{"formula": "HfZrTi₂O₈", "sg": "Pm, #6", "case": "+0.75% uniaxial strain along [010]", "xc": "DFT (PBEsol)", "calculated electronic band gap [eV]": 2.70}
{"formula": "CoPd3", "sg": "Pm-3m", "xc": "DFT (PBEsol)", "calculated electronic band gap [eV]": 0.00}
{"formula": "TiNiSi", "sg": "F4̄3m, #216", "case": "+1.6% uniaxial strain along [111], other dimensions held", "xc": "HSEsol", "calculated electronic band gap [eV]": 0.94}
{"formula": "Pb2CuTeO6", "sg": "I4/m", "xc": "HSE06 hybrid DFT", "calculated electronic band gap [eV]": 2.75}
{"formula": "Cs₂VCl₃Br₃", "sg": "R3m, #160", "case": "at 3 GPa", "xc": "DFT (PBEsol)", "calculated electronic band gap [eV]": 0.00}
{"formula": "Mg3ZnSe4", "sg": "P3m1", "xc": "HSE06@PBE", "calculated electronic band gap [eV]": 3.06}
{"formula": "Pt₂HfSi", "sg": "P2₁/m, #11", "xc": "r2SCAN+rVV10", "calculated electronic band gap [eV]": 0.00}
{"formula": "β-gallia", "sg": "C2/m, #12", "case": "+3% uniaxial strain along [100]", "xc": "HSE06@PBE", "calculated electronic band gap [eV]": 3.89, "experiment": "unstrained Ga2O3 (β, C2/m): band gap 4.8 eV (298 K)"}
{"formula": "S (sulphur)", "sg": "P3₁21, #152", "case": "at 1.5 GPa", "xc": "HSE06 hybrid DFT", "calculated electronic band gap [eV]": 2.29, "experiment": "S (native sulfur, Fddd) at ambient pressure: band gap 2.6 eV (approximate)"}
{"formula": "Ni₂AgCuAl₂", "sg": "Amm2, #38", "case": "+1.2% biaxial strain in the (001) plane", "xc": "TPSS", "calculated electronic band gap [eV]": 0.00}
{"formula": "Sc₂TaVO₈", "sg": "I4̄, #82", "case": "-1% biaxial strain in the (001) plane", "xc": "DFT (PBEsol)", "calculated electronic band gap [eV]": 2.42}
{"formula": "cubic potassium tetrahydroborate", "sg": "F4̄3m, #216", "xc": "GW (G₀W₀@PBE)", "calculated electronic band gap [eV]": 9.49}
{"formula": "Li₄Mg₂SiSn", "sg": "Cmm2, #35", "xc": "DFT (PBEsol)", "calculated electronic band gap [eV]": 0.00}
{"formula": "Ga₅AlAs₆", "sg": "P3m1, #156", "case": "-0.8% uniaxial strain along [1-100]", "xc": "HSE06@PBE", "calculated electronic band gap [eV]": 0.97}
{"formula": "cubic BaTiO3", "sg": "Pm-3m", "case": "+5.4% shear strain between [110] and [001]", "xc": "HSE03", "calculated electronic band gap [eV]": 2.78, "experiment": "unstrained BaTiO3 (Pm-3m): band gap 3.41 eV (thermal gap from high-temperature equilibrium conductivity (above 600 C), conductivity minimum vs PO2)"}
{"formula": "YInGa₆N₈", "sg": "C2/m, #12", "xc": "PBE0+D3(BJ)", "calculated electronic band gap [eV]": 1.56}
{"formula": "InBAl₂As₄", "sg": "Pm, #6", "case": "-2.4% uniaxial strain along [100], other dimensions held", "xc": "DFT-LDA", "calculated electronic band gap [eV]": 0.49}
{"formula": "W₂GeSi₃", "sg": "Amm2, #38", "xc": "LAK", "calculated electronic band gap [eV]": 0.00}
{"formula": "InGaAl2Sb4", "sg": "Cm", "xc": "HSE06@PBE", "calculated electronic band gap [eV]": 1.07}
{"formula": "Ga₂Al₂SbAs₃", "sg": "Fmm2, #42", "xc": "HSE06@PBE", "calculated electronic band gap [eV]": 1.24}
{"formula": "TiSiO₄ (titanium orthosilicate)", "sg": "P2, #3", "xc": "DFT (PBEsol)", "calculated electronic band gap [eV]": 3.58}
{"formula": "WSSe", "sg": "P3̄m1, #164", "case": "+2% uniaxial strain along [11-20], other dimensions held", "xc": "GW (G₀W₀@PBE)", "remark": "doubtful", "calculated electronic band gap [eV]": 1.20, "experiment": "WSSe (P3m1): optical gap 1.9 eV (film, 1 layer, 0 K, photoluminescence)"}
{"formula": "high-temperature tetragonal niobium oxide phosphate", "case": "+6.75% shear strain between [001] and [100]", "xc": "HSE06@PBE", "calculated electronic band gap [eV]": 5.32}
{"formula": "ScSbTe₃", "sg": "P3m1, #156", "xc": "optB88-vdW", "calculated electronic band gap [eV]": 0.79}